When Cu2KNaRb2Sb2 (space group Pm) is calculated with HSE06, the mass per unit volume is 3.770 g/cm^3, the ⟨dNN⟩ is 3.029 Å, the a-axis lattice constant is 6.499 Å, the unit cell dimension b is 6.171 Å, the cell length c is 6.864 Å and the ∠(a, c) of the conventional cell is 105.0 deg. We ran PET-OMAD-S (machine-learned potential) on BaRu2BiP (space group I4mm) and found that its GH is 40.34 GPa, its isotropic Young's modulus in the Voigt–Reuss–Hill (VRH) scheme is 100.5 GPa, its c11 is 141.9 GPa, its c12 is 49.01 GPa, its c13 is 46.90 GPa and its c33 is 66.25 GPa. We ran PBEsol on CuPt7 (space group Fm-3m) and found that its atomic volume is 14.6 A^3/atom. Experimentally, it has a volume of 14.77 Å³/atom (diffraction). We ran r2SCAN on AsRh4Sb3Zr4 (space group P-43m) (remark: doubtful) and found that its electron effective mass is 2.00 m_0. When O2S (space group Aea2) is calculated with evGW@r2SCAN, the calculated band gap is 8.15 eV. When 2H-CrCuO2 (spins parallel) is calculated with r2SCAN, the maximum local spin moment is 2.752 Bohr magnetons. Experiment gives CrCuO2 (R-3m) an ordered moment of 2.8 μB (for Cr, give or take 0.2, the largest moment of an elliptical helix, at 5 K, by neutron diffraction, on a single crystal). When Ba4PbO5 (space group I4/m) is calculated with HSE06, the formation energy is -2.22 eV atom⁻¹. When Nb5Te4 (space group I4/m) is calculated with r2SCAN, the atomic volume is 22.1 A^3/atom. In experiments on it, the volume is 21.63 Å³/atom (diffraction). We ran PBEsol+DMFT on Mn2IrRh2PtAl2 (space group P-4m2) (P-4m2 order with 100% unlike pairs) and found that its largest local d moment surviving at long times in the paramagnet is 3.907 Bohr magnetons and its largest instantaneous d-shell moment m_inst is 4.018 Bohr magnetons. When Ag5Cu3 (space group I4mm) (-2% uniaxial strain along [100]) is calculated with HSE06, the atomic volume is 15.6 A^3/atom. We ran r2SCAN on Mg2ScTaO6 (space group R3) and found that its a-axis lattice constant is 5.202 Å, its cell length c is 14.06 Å, its mass per unit volume is 5.602 g/cm^3 and its ⟨dNN⟩ is 1.994 Å. We ran PET-OMat-S (machine-learned potential) on Au9CrSc2 (space group P4/mmm) and found that its bulk modulus is 124 GPa. When InAlPSb (space group P21/m) is calculated with PBEsol, the bulk modulus is 41 GPa. We ran PET-OMat-S (machine-learned potential) on CuTa (space group P21/m) and found that its atomic volume is 15.1 A^3/atom. When Ir2AgCuAl6 (space group P3m1) is calculated with rMS-RPBEl (remark: doubtful: it includes the strain energy of another functional's geometry), the formation energy is -0.49 eV atom⁻¹. When UAgGa (space group P63/mmc) is calculated with PBEsol, the atomic volume is 18.7 A^3/atom. We ran SevenNet-l3i5 (machine-learned potential) on BaCeFe2O6 (space group P4/mmm) (remark: without LO-TO splitting) and found that its highest optical phonon frequency at Γ is 587 cm-1. When Mo2SSe2Te (space group P3m1) (+3% biaxial strain in the (0001) plane, other dimensions held) is calculated with r2SCAN+rVV10 (remark: doubtful: the gap is so narrow that the bands may be crossed or inverted), the calculated band gap is 0.10 eV. When SnZn2SeTe2 (space group P3m1) is calculated with LC-ωPBE, the calculated band gap is 5.00 eV. When Nb6Cu7 (space group R-3m) is calculated with PBEsol, the lowest Γ-point phonon frequency excluding acoustic modes (imaginary reported as negative) is 90.79 cm-1. We ran HSE06 on TaWCo3Ni3 (space group Amm2) and found that its calculated band gap is 0.00 eV. When C3H5N9 (space group P-1) (-2% biaxial strain in the (001) plane) is calculated with rVV10, the E(ε) − E(0) is 1.351 meV/atom and the mean in-plane normal stress in the tension-positive convention is -1.167 GPa. When InZrN2 (space group P4/mmm) is calculated with PBEsol, the Debye temperature (elastic) is 457.4 K. We ran r2SCAN on AsIn4NSb2 (space group P3m1) and found that its atomic volume is 28.2 A^3/atom. We ran r2SCAN on Al2CdO4 (space group P21/m) (-2% biaxial strain in the (001) plane) and found that its atomic volume is 9.9 A^3/atom. When LiHg2AlSe4 (space group I-4) is calculated with HSE06, the calculated band gap is 1.83 eV. We ran PBEsol on Co9TiVW (space group R3m) and found that its atomic volume is 10.8 A^3/atom. When Ni3Pd (space group Imm2) (no spin) is calculated with LDA, the calculated band gap is 0.00 eV. When BiKO6Sn2 (space group R3) is calculated with LAK, the calculated min. direct gap is 2.962 eV. We ran r2SCAN+D3(BJ) on C4H12F4O2Se2Sn2 (space group P-1) (at 8 GPa) and found that its mass per unit volume is 4.007 g/cm^3, its ⟨dNN⟩ is 1.398 Å, its longest F–neighbour distance in the first coordination sphere is 2.333 Å and its volume change is -23.68 %. We ran r2SCAN on KTlRuF6 (space group F-43m) (remark: doubtful: the average over energy may be far from the value at the Fermi level itself, and can even change the other way) and found that its electronic density of states near the Fermi level (within about 0.2 eV) is 0.879 states/eV per atom. We ran MACE-MPA-0 (machine-learned potential) on Bi2S3 (space group R-3c) and found that its GH is 8.23 GPa, its isotropic Young's modulus in the Voigt–Reuss–Hill (VRH) scheme is 22.99 GPa, its c11 is 42.49 GPa, its c12 is 34.27 GPa, its c13 is 32.08 GPa and its c33 is 55.65 GPa. When Bi2S3 (Pnma) is measured, the Young's modulus is 41.5 GPa.